compound & space group & system & experiment & method & remark & result \\
\hline
InGa2P3 & Cm & +1.5% uniaxial strain along [100] & - & LDA & - & calculated smallest direct gap 0.967 eV \\
MoW$_{2}$Te$_{6}$ & - & free-standing 2D crystal & - & GGA-PBEsol & - & electron affinity (EA) 3.7 eV \\
Ni$_{2}$NH & P$\bar{4}$m2 & - & - & PET-OMAD-S (machine-learned potential) & - & frequency of the lowest Γ-point optical mode (negative values denote imaginary frequencies) 157.3 1/cm \\
Sn$_{2}$LaKO$_{6}$ & P4/mmm & (001) biaxial strain, ε = +1% & - & SevenNet-l3i5 (machine-learned potential) & - & V/N 14 Å³/atom \\
Ni$_{3}$CoSi$_{2}$ & P2$_{1}$/m & - & - & LDA & - & mean density of states in a window of roughly ±0.4 eV centred on E$_{F}$ 0.489 states/eV per atom \\
ScB3N4 & Pmm2 & - & - & PBE+D3(BJ) & doubtful & mean density of states in a window of roughly ±0.2 eV centred on E$_{F}$ 0.113 states/eV per atom \\
ordered Si$_{0.5}$Ge$_{0.5}$ & Imm2 & - & - & r²SCAN & - & polycrystalline transverse sound velocity 4.025 km/s; Debye temperature (elastic) 476.8 K \\
TiHfSe$_{2}$Te$_{2}$ & - & free-standing 2D crystal, uniaxial strain ε$_{xx}$ = +1.5%, x ∥ shortest lattice vector & - & GGA-PBEsol & doubtful & mean density of states in a window of roughly ±0.2 eV centred on E$_{F}$ 0.279 states/eV per atom \\
Pt2CuAl & P4/mmm & +3.6% uniaxial strain along [001], other dimensions held & - & r²SCAN+rVV10 & doubtful & mean Fermi speed 5.749 10⁵ m/s \\
GaSe & - & free-standing 2D crystal & - & r²SCAN & - & m$_{e}$* 0.17 m_0 \\
NbYO$_{4}$ & Cmmm & - & - & PET-OMat-S (machine-learned potential) & - & bulk modulus 165 GPa \\
quartz (SiO$_{2}$) & P3$_{2}$21 & at p = 1.5 GPa & SiO2 (P3121) at ambient pressure: volume = 12.58 Å³/atom (diffraction) & SevenNet-l3i5 (machine-learned potential) & - & V/N 13 Å³/atom \\
MgZn2O3 & C2 & - & MgZn2O3 (alloy, P63mc): band gap = 3.99 eV (film, optical transmission) & PBE0@PBE & - & calculated band-gap energy 4.0 eV \\
BiPbSbTe$_{4}$ & I$\bar{4}$m2 & - & - & MACE-MPA-0 (machine-learned potential) & without LO-TO splitting & highest optical phonon frequency at Γ 109 1/cm \\
Cd$_{2}$PbSe$_{3}$ & Imm2 & - & - & SevenNet-l3i5 (machine-learned potential) & - & E$_{f}$ -0.5 eV per atom \\
LuHf & P$\bar{6}$m2 & - & - & MACE-MPA-0 (machine-learned potential) & - & frequency of the lowest Γ-point optical mode (negative values denote imaginary frequencies) 61.90 1/cm \\